DFT results

cubic TiOsIrIn (F$\bar{4}$3m, #216) | DFT-PBEsol | atomic volume 15.4 Å³/atom
hexagonal NiCN$_2$ (P$\bar{6}$m2, #187), P = 4 GPa | DFT-r2SCAN | atomic volume 9.6 Å³/atom; vs experiment: NiCN2 (P63/mmc) at ambient pressure: volume = 9.98 Å³/atom (293 K, diffraction)
orthorhombic Pb$_2$HfTiO$_6$ (Imm2, #44) | SevenNet-l3i5+D3(BJ) (machine-learned potential) | atomic volume 14.2 Å³/atom
rhombohedral Pd$_3$S$_2$ (R32, #155) | PET-MAD-S 1.6 (machine-learned potential) | atomic volume 17.4 Å³/atom
rhombohedral AlB$_3$As$_4$ (R3m, #160), P = 20 GPa | DFT-PBEsol | atomic volume 13.5 Å³/atom
rhombohedral ZrInSeS (R3m, #160) | DFT-PBEsol | atomic volume 22.6 Å³/atom
orthorhombic GeSi$_5$C$_2$ (Amm2, #38), P = 1.5 GPa | DFT-PBEsol | atomic volume 14.8 Å³/atom
RhAl5 (P4/mmm) | DFT-PBEsol | atomic volume 15.3 Å³/atom
rock-salt CaTe (Fm-3m), +1.5% biaxial strain in the (110) plane | OFR2 | atomic volume 31.9 Å³/atom; vs experiment: unstrained CaTe (Fm-3m): volume = 31.93 Å³/atom (diffraction)
tetragonal K$_2$MgCl$_2$I$_2$ (I4/mmm, #139) | SevenNet-0 (machine-learned potential) | atomic volume 33.4 Å³/atom
monoclinic NbSn$_2$PtS$_8$ (P2/m, #10) | r2SCAN+D3(BJ) | atomic volume 21.7 Å³/atom
cubic Mn$_3$Co (Pm$\bar{3}$m, #221) | DFT-PBEsol (remark: doubtful) | atomic volume 10.2 Å³/atom
orthorhombic Ba$_2$HfO$_4$ (Pbam, #55) | SevenNet-l3i5 (machine-learned potential) | atomic volume 17.3 Å³/atom
Ga2Al2N3As (P3m1), at 5 GPa | DFT (LDA) | atomic volume 12.5 Å³/atom
monoclinic Be$_2$F$_3$I (Cm, #8) | PET-MAD-S 1.6+D3(BJ) (machine-learned potential) | atomic volume 18.9 Å³/atom
tetragonal SrPb$_2$SnO (P4/mmm, #123) | SCAN+rVV10 | atomic volume 25.1 Å³/atom
trigonal LiScSTe (P3m1, #156) | DFT-HSE06 | atomic volume 23.8 Å³/atom
trigonal BaZrAs$_2$O$_8$ (P$\bar{3}$m1, #164) | PBEsol0 | atomic volume 15.9 Å³/atom
orthorhombic WRuAg$_2$ (Cmcm, #63) | PET-MAD-S 1.6 (machine-learned potential) | atomic volume 16.2 Å³/atom
rock-salt InAs (Fm$\bar{3}$m, #225), -4.5% axial strain in the [110] direction | DFT-r2SCAN | atomic volume 22.6 Å³/atom; vs experiment: unstrained InAs (F-43m): volume = 27.79 Å³/atom (diffraction)
CaAl (P63/mmc) | DFT-HSE06 | atomic volume 32.2 Å³/atom
triclinic Rb$_2$Sb$_2$STe$_3$ (P1, #1) | PET-MAD-S 1.6 (machine-learned potential) | atomic volume 41.0 Å³/atom
TiGe3C4 (P3m1) | DFT (LDA) | atomic volume 11.9 Å³/atom
tetragonal CuAuMnGeSe$_4$ (I$\bar{4}$, #82) | PET-OMat-S (machine-learned potential) | atomic volume 24.2 Å³/atom